CdSiMoO6 (P312), +3.6% uniaxial strain along [1-100]
functional: PET-OMat-S+D3(BJ) (machine-learned potential)
cell volume per atom: 11.5 Å3/atom

stishovite (silicon dioxide)
functional: BLYP
cell volume per atom: 8.3 Å3/atom
lab value: volume = 7.77 Å³/atom (diffraction)

defect pyrochlore W2CsO6, -1% biaxial strain in the (001) plane
functional: SevenNet-0 (machine-learned potential)
cell volume per atom: 15.9 Å3/atom

alpha-germanium monotelluride
functional: r2SCAN meta-GGA
cell volume per atom: 28.0 Å3/atom
lab value: GeTe (Fm-3m): volume = 27.16 Å³/atom (diffraction)